We ran r2SCAN+rVV10 on cesium hexachlorotitanate (Cs2TiCl6) in Fm-3m, No. 225 (evaluated at temperature T = 300 K) and found that its phonon thermal conductivity is 0.84 W/mK, its phonon thermal conductivity of the isotopically pure crystal is 0.85 W/mK, its phonon thermal conductivity κph in grains of size 100 nm is 0.68 W/mK, its phononic thermal diffusivity is 0.62 mm²/s, its CV is 1.35 MJ/(m³ K) and its heat-capacity-weighted anharmonic linewidth-to-frequency ratio in percent is 4.1.
When Ba4HfMn3O12 in R-3m, No. 166 (evaluated at temperature T = 300 K) is calculated with r2SCAN+U, the a-axis lattice thermal conductivity is 5.3 W/mK, the lattice contribution to the b-axis thermal conductivity is 5.3 W/mK and the κL along c is 5.4 W/mK.
We ran r2SCAN+rVV10 on Sr2CaP2 in Cmc21 (at 600 K) and found that its a-axis lattice thermal conductivity is 1.2 W/mK, its lattice contribution to the b-axis thermal conductivity is 0.97 W/mK and its κL along c is 0.98 W/mK.
We ran r2SCAN+U on Ca2MgFe(CO3)4 in P-1 (at 300 K) and found that its phonon thermal conductivity is 4.1 W/mK, its phonon thermal conductivity of the isotopically pure crystal is 4.1 W/mK, its phonon thermal conductivity κph in grains of size 100 nm is 3.4 W/mK, its phononic thermal diffusivity is 1.7 mm²/s, its CV is 2.40 MJ/(m³ K) and its heat-capacity-weighted anharmonic linewidth-to-frequency ratio in percent is 2.4.
We ran r2SCAN+U+rVV10 on Cl3CrRb in P-1, No. 2 (evaluated at temperature T = 300 K) and found that its phonon thermal conductivity is 0.68 W/mK, its phonon thermal conductivity of the isotopically pure crystal is 0.68 W/mK, its phonon thermal conductivity κph in grains of size 100 nm is 0.62 W/mK, its phononic thermal diffusivity is 0.44 mm²/s, its CV is 1.52 MJ/(m³ K) and its heat-capacity-weighted anharmonic linewidth-to-frequency ratio in percent is 8.0.
We ran r2SCAN on CaO8TeZr2 in Cmmm, No. 65 (evaluated at temperature T = 600 K) and found that its a-axis lattice thermal conductivity is 6.0 W/mK, its lattice contribution to the b-axis thermal conductivity is 4.3 W/mK and its κL along c is 5.1 W/mK.
We ran r2SCAN+U on La2CoGaO6 in R-3 (at 600 K) and found that its a-axis lattice thermal conductivity is 1.8 W/mK, its lattice contribution to the b-axis thermal conductivity is 1.8 W/mK and its κL along c is 2.1 W/mK.
We ran r2SCAN on F6GaLiPd in P-31c, No. 163 (evaluated at temperature T = 600 K) and found that its phonon thermal conductivity is 2.9 W/mK, its phonon thermal conductivity of the isotopically pure crystal is 2.9 W/mK, its phonon thermal conductivity κph in grains of size 100 nm is 2.4 W/mK, its phononic thermal diffusivity is 0.83 mm²/s, its CV is 3.47 MJ/(m³ K) and its heat-capacity-weighted anharmonic linewidth-to-frequency ratio in percent is 7.6.
We ran r2SCAN+U on CoGeLa2O6 in P2_1/c, No. 14 (evaluated at temperature T = 600 K) and found that its phonon thermal conductivity is 2.4 W/mK, its phonon thermal conductivity of the isotopically pure crystal is 2.4 W/mK, its phonon thermal conductivity κph in grains of size 100 nm is 2.0 W/mK, its phononic thermal diffusivity is 0.74 mm²/s, its CV is 3.25 MJ/(m³ K) and its heat-capacity-weighted anharmonic linewidth-to-frequency ratio in percent is 6.3.
We ran r2SCAN on La3N2Sb in Pmmn, No. 59 (evaluated at temperature T = 300 K) and found that its phonon thermal conductivity is 3.3 W/mK, its phonon thermal conductivity of the isotopically pure crystal is 3.3 W/mK, its phonon thermal conductivity κph in grains of size 100 nm is 2.7 W/mK, its phononic thermal diffusivity is 2.1 mm²/s, its CV is 1.53 MJ/(m³ K) and its heat-capacity-weighted anharmonic linewidth-to-frequency ratio in percent is 2.0.
When NiO6SbSr2 in I4/m, No. 87 (evaluated at temperature T = 600 K) is calculated with r2SCAN+U, the phonon thermal conductivity is 1.9 W/mK, the phonon thermal conductivity of the isotopically pure crystal is 1.9 W/mK, the phonon thermal conductivity κph in grains of size 100 nm is 1.8 W/mK, the phononic thermal diffusivity is 0.60 mm²/s, the CV is 3.21 MJ/(m³ K) and the heat-capacity-weighted anharmonic linewidth-to-frequency ratio in percent is 7.3.
When Ba2ClCuO2 in R-3m, No. 166 (evaluated at temperature T = 300 K) is calculated with r2SCAN, the phonon thermal conductivity is 3.6 W/mK, the phonon thermal conductivity of the isotopically pure crystal is 3.6 W/mK, the phonon thermal conductivity κph in grains of size 100 nm is 2.7 W/mK, the phononic thermal diffusivity is 2.4 mm²/s, the CV is 1.48 MJ/(m³ K) and the heat-capacity-weighted anharmonic linewidth-to-frequency ratio in percent is 2.6.
As measured, GaS (P63/mmc) has a thermal conductivity of 10 W/(m K) (single crystal, in the basal plane, 295 K, steady-state heat flow). We ran r2SCAN+rVV10 on β-gallium(II) sulfide (evaluated at temperature T = 300 K) and found that its phonon thermal conductivity is 28 W/mK, its phonon thermal conductivity of the isotopically pure crystal is 30 W/mK, its phonon thermal conductivity κph in grains of size 100 nm is 12 W/mK, its phononic thermal diffusivity is 16 mm²/s, its CV is 1.72 MJ/(m³ K) and its heat-capacity-weighted anharmonic linewidth-to-frequency ratio in percent is 0.47.
We ran r2SCAN on ZnTa2O6 in Pbcn (at 300 K) and found that its a-axis lattice thermal conductivity is 3.1 W/mK, its lattice contribution to the b-axis thermal conductivity is 2.4 W/mK and its κL along c is 4.0 W/mK.
We ran r2SCAN on Cd4Be3Si3O12S in P-43n (at 300 K) and found that its phonon thermal conductivity is 7.0 W/mK, its phonon thermal conductivity of the isotopically pure crystal is 7.1 W/mK, its phonon thermal conductivity κph in grains of size 100 nm is 3.2 W/mK, its phononic thermal diffusivity is 3.3 mm²/s, its CV is 2.09 MJ/(m³ K) and its heat-capacity-weighted anharmonic linewidth-to-frequency ratio in percent is 1.3.
We ran r2SCAN+rVV10 on In2Te6Zn3 in R3, No. 146 (evaluated at temperature T = 300 K) and found that its a-axis lattice thermal conductivity is 3.4 W/mK, its lattice contribution to the b-axis thermal conductivity is 3.4 W/mK and its κL along c is 3.2 W/mK.
Measurements on MgO (Fm-3m) find a thermal conductivity of 40 W/(m K) (298 K). Measurements on MgO (cubic, Fm-3m) find a thermal conductivity of 37.7 W/(m K) (311 K). When magnesia (MgO) in P6_3/mmc, No. 194 (evaluated at temperature T = 300 K) is calculated with r2SCAN, the a-axis lattice thermal conductivity is 24 W/mK, the lattice contribution to the b-axis thermal conductivity is 24 W/mK and the κL along c is 17 W/mK.
We ran r2SCAN+U on MgNiO6Ti2 in R3, No. 146 (evaluated at temperature T = 600 K) and found that its a-axis lattice thermal conductivity is 5.3 W/mK, its lattice contribution to the b-axis thermal conductivity is 5.3 W/mK and its κL along c is 5.1 W/mK.
We ran r2SCAN on O8Ru3Ti in Immm, No. 71 (evaluated at temperature T = 300 K) (remark: metallic, and in good metals electrons carry most of the heat; the lattice part leaves out scattering by electrons, so may be too high) and found that its a-axis lattice thermal conductivity is 20 W/mK, its lattice contribution to the b-axis thermal conductivity is 15 W/mK and its κL along c is 18 W/mK.
When GeO in Pca21 (at 600 K) is calculated with r2SCAN+rVV10, the phonon thermal conductivity is 5.7 W/mK, the phonon thermal conductivity of the isotopically pure crystal is 5.8 W/mK, the phonon thermal conductivity κph in grains of size 100 nm is 3.9 W/mK, the phononic thermal diffusivity is 2.3 mm²/s, the CV is 2.48 MJ/(m³ K) and the heat-capacity-weighted anharmonic linewidth-to-frequency ratio in percent is 3.7.
When Ca2LaN4Ta in Pmn2_1, No. 31 (evaluated at temperature T = 300 K) is calculated with r2SCAN, the a-axis lattice thermal conductivity is 10 W/mK, the lattice contribution to the b-axis thermal conductivity is 6.5 W/mK and the κL along c is 12 W/mK.
When GaMnO5Sr2 in Ima2, No. 46 (evaluated at temperature T = 300 K) is calculated with r2SCAN+U, the phonon thermal conductivity is 3.6 W/mK, the phonon thermal conductivity of the isotopically pure crystal is 3.6 W/mK, the phonon thermal conductivity κph in grains of size 100 nm is 2.7 W/mK, the phononic thermal diffusivity is 1.4 mm²/s, the CV is 2.51 MJ/(m³ K) and the heat-capacity-weighted anharmonic linewidth-to-frequency ratio in percent is 2.7.
When As2GeO7 in P-1, No. 2 (evaluated at temperature T = 600 K) is calculated with r2SCAN, the phonon thermal conductivity is 3.3 W/mK, the phonon thermal conductivity of the isotopically pure crystal is 3.3 W/mK, the phonon thermal conductivity κph in grains of size 100 nm is 2.8 W/mK, the phononic thermal diffusivity is 1.2 mm²/s, the CV is 2.83 MJ/(m³ K) and the heat-capacity-weighted anharmonic linewidth-to-frequency ratio in percent is 3.5.
When AgS7SiSm3 in P6_3, No. 173 (evaluated at temperature T = 300 K) is calculated with r2SCAN, the phonon thermal conductivity is 2.2 W/mK, the phonon thermal conductivity of the isotopically pure crystal is 2.3 W/mK, the phonon thermal conductivity κph in grains of size 100 nm is 1.6 W/mK, the phononic thermal diffusivity is 1.3 mm²/s, the CV is 1.74 MJ/(m³ K) and the heat-capacity-weighted anharmonic linewidth-to-frequency ratio in percent is 2.1.